LDA predicts that Sr2Al3Ge (R-3m) (on the lattice of Sr2Al3Sn) has a density of states within about 0.2 eV of the Fermi energy of 0.470 states/eV per atom.
PBEsol predicts that Sr5SSe4 (I4/mmm) (at 3 GPa) has an εs of 10.8.
LDA predicts that BaMg2SeS2 (Immm) (+3% uniaxial strain along [001]) has a strain energy of 5.312 meV/atom and a σ (uniaxial, tension positive) of 2.521 GPa.
HSE06 gives tetragonal Al1 Ni1 Ti4 (#97) (remark: without LO-TO splitting) a highest Γ-point phonon frequency of 450 1/cm.
rVV10 gives SrMgAl4 (P6/mmm) (+2% uniaxial strain along [11-20], other dimensions held) a density of states within about 0.2 eV of the Fermi energy of 0.523 states/eV per atom.
MVS gives cubic Ge1 O8 Zr3 (#215) an electron effective mass m* of 2.35 m_e.
PBEsol gives Pd3Nb2O8 (P-1) (on the lattice of Cu3Nb2O8) (remark: without LO-TO splitting) a highest Γ-point phonon frequency of 798 1/cm.
When unstrained Sc2Si2O7 (C2/m) is measured, the volume is 11.47 Å³/atom (diffraction). MACE-MPA-0+D3(BJ) (machine-learned potential) predicts that thortveitite-type Sc2Si2O7 (under uniaxial strain of +0.5% in the [001] direction) has a cell volume per atom of 11.7 Å³/atom.
MACE-MPA-0 (machine-learned potential) predicts that orthorhombic Ag1 Ni2 Pd1 Sn2 (#65) has an E_f of -0.14 eV per atom.
LAK gives hexagonal ordered W0.75Mo0.25N (#187) an E_f of -0.10 eV per atom.
BEEF-vdW gives rhombohedral Al7 P4 Sb3 (#146) an electron effective mass m* of 0.34 m_e.
PBEsol predicts that Sr3Al2S6 (I4/mmm) has a G_VRH of 17.37 GPa, a VRH-averaged elastic modulus E of 47.52 GPa, an elastic constant C11 of 82.27 GPa, an elastic constant C12 of 78.76 GPa, an elastic constant C13 of 27.95 GPa and an elastic constant C33 of 108.2 GPa.
RPA@r2SCAN predicts that L12 Ti3Al (#221) has a ΔE relative to P63/mmc of 41.37 meV/atom.
GFN1-xTB (tight binding) predicts that 2H-WS2 (P63/mmc) (+1.5% biaxial strain in the (0001) plane, other dimensions held) (remark: doubtful: it relaxed to a cell whose proportions differ from the given one's by over 8%) has a strain energy of 5.683 meV/atom and a direction-averaged in-plane stress σip (positive for tension) of 3.441 GPa.
r2SCAN+SOC gives trigonal Cu3 In2 (#164) a cell volume per atom of 16.6 Å³/atom.
PBEsol gives tetragonal As2 Co2 Sr1 (#139) a softest optical mode frequency at q = 0 (negative if unstable) of 118.3 1/cm.
PBEsol gives trigonal Al3 As1 P1 Sb1 (#156) a bulk elastic modulus of 68 GPa.
optB86b-vdW predicts that Zr2RuIn (P4/mmm) (remark: doubtful) has a ⟨vF⟩ of 2.621 10⁵ m/s.
vdW-DF2 gives CdZnHg2STe3 (Amm2) (-2.4% biaxial strain in the (001) plane) a softest optical mode frequency at q = 0 (negative if unstable) of 13.24 1/cm.
r2SCAN+D3(BJ)-ATM gives tetragonal ordered Cs1.5Rb0.5Te (#115) (under an applied pressure of 0.5 GPa) a cell volume per atom of 54.8 Å³/atom.
r2SCAN gives tetragonal Ir8 Pd1 Pt1 (#83) a mass density of 21.28 g/cc, a mean nearest-neighbor separation of 2.690 angstrom, an a of 6.100 angstrom, a unit-cell parameter c of 3.858 angstrom, a mean nearest-neighbour (NN) distance of platinum for a coordination number of 12 of 2.734 angstrom and a mean nearest-neighbour (NN) distance of palladium for a coordination number of 12 of 2.738 angstrom.
Experiment gives In0.8Ga0.2N (alloy, P63mc) a band gap of 0.98 eV (film, 10 K, photoluminescence). HSE06 predicts that rhombohedral ordered In0.8Ga0.2N (#166) has a calculated bandgap of 1.34 eV.
HSE06 gives orthorhombic Al4 Cu1 Pt1 Ta4 (#38) a calculated bandgap of 0.00 eV.
In experiments on WSe2 (P63/mmc), the volume is 20.15 Å³/atom (diffraction). GFN1-xTB (tight binding) predicts that 2H-WSe2 (P63/mmc) has a cell volume per atom of 18.9 Å³/atom.
As measured, CsNdO2 (β-RbScO2 type, P-6m2) at ambient pressure has a density of 6.28 g/cm³ (powder). PBEsol predicts that CsNdO2 (R-3m) (at 8 GPa) has an a of 3.520 angstrom, a unit-cell parameter c of 19.64 angstrom, a mass density of 7.308 g/cc, a mean nearest-neighbor separation of 2.483 angstrom, a smallest first-neighbour distance of oxygen of 2.327 angstrom and a longest O–neighbour distance in the first coordination sphere of 2.327 angstrom.
PET-OMat-S (machine-learned potential) predicts that cubic ordered Hf0.5Ti0.5W2 (#216) has a maximum zone-centre vibrational frequency of the computational cell of 280.2 1/cm.
PBEsol gives monoclinic Cd2 Mg1 Se4 Zn1 (#6) (under an applied pressure of 1 GPa) (remark: doubtful) a mean clamped-ion dielectric constant of 6.652 and an orientationally averaged refractive index in the long-wavelength limit of 2.579.
PET-OMAD-S (machine-learned potential) predicts that tetragonal As2 Si2 Ta1 W1 (#99) has a softest optical mode frequency at q = 0 (negative if unstable) of 105.9 1/cm.
r2SCAN+rVV10 predicts that FeCu2Pt (P4/mmm) (remark: doubtful: it includes the strain energy of another functional's geometry) has a ΔE_mix vs. Pm-3m Fe3Pt and Pm-3m Cu3Pt of 54.11 meV/atom.
r2SCAN+D3(BJ)-ATM gives monoclinic Mg1 O6 Sr5 (#12) a calculated minimum direct energy gap of 3.979 eV.
PET-OMAD-S (machine-learned potential) gives Cs2MgBr4 (I4/mmm) a cell volume per atom of 35.6 Å³/atom.
evGW@r2SCAN gives Ag2HgO4 (I41/a) a calculated minimum direct energy gap of 1.847 eV.